DFT results

Crystal	Space group	Case	measured	Theory	Remark	Result
NbSe4V	P-6m2, hexagonal	under biaxial strain of +1.6% in the (0001) plane, other dimensions fixed	-	LDA	-	average DOS within approximately ±0.2 eV of the Fermi level 0.752 states/eV per atom; near-EF spin polarization -17.33 %; highest spin magnetic moment among all atomic sites 0.780 μ_B
SrAl2ZrO6	Imm2	at 3 GPa	-	HSE06@PBE	-	calculated minimum direct band gap 5.460 eV
Al2CoCu	P3m1, trigonal	-	-	MACE-MPA-0 (machine-learned potential)	-	G_VRH 45.56 GPa; Hill Young's modulus EH 121.8 GPa; elastic stiffness coefficient c11 184.1 GPa; elastic stiffness coefficient c12 95.61 GPa; elastic stiffness coefficient c13 84.84 GPa; elastic stiffness coefficient c33 221.8 GPa
BiCa2Cl	P3m1, trigonal	-	-	LDA	-	G_VRH 10.05 GPa; Hill Young's modulus EH 27.27 GPa; elastic stiffness coefficient c11 50.81 GPa; elastic stiffness coefficient c12 21.59 GPa; elastic stiffness coefficient c13 22.31 GPa
Al2BaSi2	Pnma, orthorhombic	-	-	PBE	-	average DOS within approximately ±0.4 eV of the Fermi level 0.132 states/eV per atom
elpasolite cesium silver bismuth chloride	-	(111) in-plane biaxial strain of -3.6%	-	PBE	-	calculated minimum direct band gap 2.721 eV
O14P4PbV2	P-1, triclinic	-	-	PBE	-	magnetic moment 0.19 μ_B/atom
Ag4TeO5	P-1	+2% biaxial strain in the (010) plane	-	SevenNet-l3i5 (machine-learned potential)	-	E_strained − E_unstrained 2.465 meV/atom; average in-plane normal stress (+ tensile, − compressive) 1.292 GPa
delta-AuSn	P6_3/mmc, hexagonal	under uniaxial strain of +1% in the [11-20] direction	unstrained AuSn (P63/mmc): volume 22.35 Å³/atom (diffraction)	r2SCAN	-	V/N 23.1 Å^3/atom
trigonal tellurium	P3_121, trigonal	sheared by +2.25% between the [1-100] and [11-20] axes	unstrained Te (P3121): band gap 0.33 eV (0 K)	LDA	doubtful: the gap is so narrow that the bands may be crossed or inverted	calculated minimum direct band gap 0.036 eV
AsF2MnO2	C2/c, monoclinic	-	-	r2SCAN	-	magnetic moment 0.67 μ_B/atom
Li2CaSiO4 (lithium calcium silicate)	P3_121, trigonal	-	-	MACE-MPA-0 (machine-learned potential)	-	enthalpy of formation -2.82 eV per atom
Hf2NbO8Zr	P2, monoclinic	-	-	r2SCAN	-	enthalpy of formation -3.52 eV per atom
NbSe5Ta	Amm2, orthorhombic	under 1 GPa	-	PBEsol	-	average DOS within approximately ±0.2 eV of the Fermi level 0.581 states/eV per atom
AlS3Y	Pm-3m, cubic	under 2.5 GPa	-	PBEsol	without LO-TO splitting	highest Γ-point phonon frequency 496 cm-1
Ag2NiSn	Pm	-	-	PET-OMat-S (machine-learned potential)	without LO-TO splitting	highest Γ-point phonon frequency 191 cm-1